Calculated properties

PBE gives ScRhSi (Pnma) a volume of 16.1 Å³ per atom. r2SCANh predicts that Na2PdH4 (I4/mmm) has a volume of 12.9 Å³ per atom. r2SCAN+U gives TiTcO$_{4}$ (P2$_{1}$/c) a volume of 10.8 Å³ per atom. PBE predicts that Lu$_{3}$CoAl$_{3}$Si$_{2}$ (P$\bar{6}$2m) has a volume of 17.8 Å³ per atom. r2SCAN gives Ce2Fe4SiP3 (P4mm) a volume of 14.9 Å³ per atom. r2SCAN+D4 predicts that ScZr$_{3}$Cl$_{4}$ (R$\bar{3}$m) has a volume of 22.9 Å³ per atom. r2SCAN predicts that ordered Rb$_{0.5}$Li$_{0.5}$F (P4/nmm) has a volume of 17.2 Å³ per atom. In experiments on Rb0.5Li0.5F (C2/c), the volume is 15.92 Å³/atom (diffraction). HSE06 predicts that orthorhombic LiNO2 (Imm2) has a volume of 10.4 Å³ per atom. r2SCAN predicts that CaRhIn2 (Cmcm) has a volume of 22.2 Å³ per atom. r2SCAN predicts that CsRh$_{2}$Sb$_{2}$ (I4/mmm) has a volume of 28.1 Å³ per atom. r2SCAN predicts that Ni$_{8}$Sn (I4/mmm) has a volume of 11.5 Å³ per atom. r2SCAN predicts that Th$_{3}$Ti$_{2}$SiO$_{12}$ (C2/c) has a volume of 12.8 Å³ per atom. r2SCAN predicts that CaMo$_{2}$O$_{7}$ (Cmme) has a volume of 15.8 Å³ per atom. r2SCAN predicts that CaGeSi$_{3}$ (R3m) has a volume of 21.6 Å³ per atom. r2SCAN+D3 predicts that HfTi2N3Br3 (Pmmn) has a volume of 19.2 Å³ per atom. r2SCAN+D4 gives AgBiSe$_{2}$ (silver bismuth diselenide) (Pnma) a volume of 27.7 Å³ per atom. When AgBiSe2 (R-3m) is measured, the volume is 24.77 Å³/atom (diffraction).